DFT results

HfZrSnO₆ (space group #156), external pressure of 7.5 GPa
functional: DFT-LDA
mean electron mass: 0.74 m_e

Mg2Ni (space group I4/mcm)
functional: MACE-MPA-0 (machine-learned potential)
volume: 17.4 Å³/atom
observed: Mg2Ni (P6222): volume 17.25 Å³/atom (diffraction)

MnZn (space group #221), (110) in-plane biaxial strain of +1%
functional: DFT (r2SCAN)
density of states within about 0.2 eV of the Fermi level: 0.461 states/eV per atom
mean Fermi velocity: 6.558 10⁵ m/s
spin polarisation near the Fermi level: -40.63 %
largest spin moment on one atom: 3.893 μB
observed: unstrained Mn0.50Zn0.50 (alloy, β1, CsCl type, Pm-3m): ordered moment 3.4 μB (for Mn, canted, total Mn moment, neutron diffraction)

Pt₃Cd₃Sn₂ (space group #25)
functional: LDA (VWN)
density of states within about 0.2 eV of the Fermi level: 0.370 states/eV per atom

FePtNi (space group #44)
functional: LAK
remark: doubtful: it includes the strain energy of another functional's geometry
energy of formation: -0.26 eV/atom

Fe₆PtCo (space group #123), (110) in-plane biaxial strain of +1.5%
functional: DFT (PBE)
net moment: 2.31 μB/atom

YAgOS (space group #119)
functional: RPBE
volume: 19.1 Å³/atom

Ba₃Ca₃AlBiO₂ (space group #115)
functional: DFT (PBE)
volume: 28.0 Å³/atom